Task: estimate the BEEF-vdW result for K3Cr2P3S12 [P21/c] (remark: it relaxed far from the starting structure).
Answer: cell volume per atom 28.3 Å³ per atom
Experimentally, it has a volume of 25.68 Å³/atom (diffraction).

Task: estimate the vdW-DF-cx result for rock-salt ytterbium monoselenide.
Answer: compression modulus 59 GPa
Experiment gives it a bulk modulus of 61 GPa (powder, high-pressure X-ray diffraction).

Task: estimate the PBE result for alpha-lithium nitride.
Answer: calculated bandgap 1.05 eV
In the lab, it shows a band gap of 2.2 eV (300 K).

Q: What does evGW0 give for CsYTe3O8 [R-3] (on the r2SCAN structure)?
A: The calculated bandgap is 5.56 eV.